compound, space group, system, method, volume [Å3/atom], measured
HfO₈Si₂Ti, No. 21, -, r2SCAN+D3(BJ)-ATM, 10.6, -
KRbSSe, No. 156, -, HSE06, 35.5, -
In2GaNSb2, P3m1, +3% biaxial strain in the (11-20) plane, LDA, 25.8, -
CaLa₂Zn, No. 123, -, MACE-MPA-0 (machine-learned potential), 33.6, -
AgGaO₈Se₂, No. 12, -, PET-MAD-S 1.6 (machine-learned potential), 13.3, -
YScAl2N4, P2/m, +2.4% biaxial strain in the (001) plane, mBEEF, 11.0, -
rocksalt CNb, -, uniaxial [111] strain of +0.75%, r2SCAN, 11.3, unstrained CNb (Fm-3m): volume 11.16 Å³/atom (diffraction)
As₂PbZn, No. 160, -, PBEsol, 26.1, -